DFT results

A neutral interstitial O atom (O_i) in Ge4STe3 in Cm, No. 8 (32-atom cell) was studied in DFT-HSE06, where its calculated largest eigenvalue gap in the neighborhood of the Fermi level equals 0.399 eV and its calculated HOMO-LUMO energy gap ΔE_HL equals 0.399 eV.
MgCdHg2Se4 in P3m1, No. 156 was studied in DFT-HSE06, where its calculated largest eigenvalue gap in the neighborhood of the Fermi level equals 0.762 eV and its calculated HOMO-LUMO energy gap ΔE_HL equals 0.762 eV.
Se substituting for Mo in 3R-MoS2 in R3m (1 in 12) was studied in HISS, where its calculated largest eigenvalue gap in the neighborhood of the Fermi level equals 0.645 eV and its calculated HOMO-LUMO energy gap ΔE_HL equals 0.645 eV.
Within DFT-HSE06, Cu incorporated on the Mg sublattice (Cu_Mg) in MgCdZn2Se4 in I-42m, No. 121 (1 in 5) is found to have a calculated largest eigenvalue gap in the neighborhood of the Fermi level of 1.445 eV, a calculated HOMO-LUMO energy gap ΔE_HL of 0.559 eV, a total spin magnetic moment of the cell of 1 Bohr magnetons and a maximum atom-resolved spin moment of 0.440 Bohr magnetons.
Within DFT-HSE06, AgAsO3 in R-3 is found to have a calculated largest eigenvalue gap in the neighborhood of the Fermi level of 2.208 eV and a calculated HOMO-LUMO energy gap ΔE_HL of 2.208 eV.
LuSBr in Pmmn was studied in DFT (LDA), where its calculated largest eigenvalue gap in the neighborhood of the Fermi level equals 2.466 eV and its calculated HOMO-LUMO energy gap ΔE_HL equals 2.466 eV.
Within SCAN, BeO in P42/mnm is found to have a calculated largest eigenvalue gap in the neighborhood of the Fermi level of 8.068 eV and a calculated HOMO-LUMO energy gap ΔE_HL of 8.068 eV. Measurements on BeO (wurtzite, P63mc) find a band gap of 10.6 eV.
Within DFT-HSE06, HfSnSi2O8 in Cmmm is found to have a calculated largest eigenvalue gap in the neighborhood of the Fermi level of 4.657 eV and a calculated HOMO-LUMO energy gap ΔE_HL of 4.657 eV.